Simulation summary

rhombohedral ScCuGa<sub>2</sub> (space group #166)
functional: PET-MAD-S 1.6 (machine-learned potential)
minimum optical phonon frequency ω<sub>min</sub> at the Γ point (imaginary modes negative): 109.9 cm-1

LaPdSb (space group F-43m)
functional: AM05
directional harmonic mean hole mass ⟨1/m<sub>h</sub>*⟩⁻¹: 0.182 mₑ
Hill shear modulus: 37.22 GPa
VRH Young's modulus: 97.59 GPa
second-order elastic constant C<sub>11</sub>: 151.2 GPa
second-order elastic constant C<sub>12</sub>: 53.42 GPa

orthorhombic AuNCO (space group #63)
functional: PET-OMAD-S (machine-learned potential)
remark: doubtful: it relaxed to a cell whose proportions differ from the given one's by over 8%
volume per atom: 16 Å³ per atom

monoclinic ordered Sr<sub>0.5</sub>Ca<sub>0.5</sub>I<sub>2</sub> (space group #10)
functional: r2SCAN+D3(BJ)
cell length a: 7.004 angstrom
b lattice parameter: 4.605 angstrom
lattice parameter c: 8.018 angstrom
density: 4.080 g cm⁻³
mean nearest-neighbor separation: 3.168 angstrom
mean bond length at the I site for 3-fold coordination: 3.210 angstrom

tetragonal Ti<sub>3</sub>Cu<sub>4</sub> (space group #139)
functional: PBEsol+SOC
N(E) within ~0.2 eV of E<sub>F</sub>: 0.537 states/eV per atom
highest spin moment of any atom: 0.263 μB
maximum magnitude of the site-projected orbital moment: 0.003 μB
experimental value: ordered moment 0.17 μB (single crystal, for Ti, 5 K, single-crystal neutron diffraction)

NaLi2BiI6 (space group R3), -1.5% biaxial strain in the (0001) plane
functional: r²SCAN
remark: without LO-TO splitting
highest-frequency Γ mode without LO–TO splitting: 210 cm-1

cubic SrYAl<sub>4</sub> (space group #216)
functional: HSE12s+SOC
minimum optical phonon frequency ω<sub>min</sub> at the Γ point (imaginary modes negative): 144.3 cm-1

wakefieldite (YVO<sub>4</sub>)
functional: WC
calculated smallest direct gap: 2.973 eV
experimental value: band gap 3.8 eV (zircon, single crystal, optical absorption and reflectance)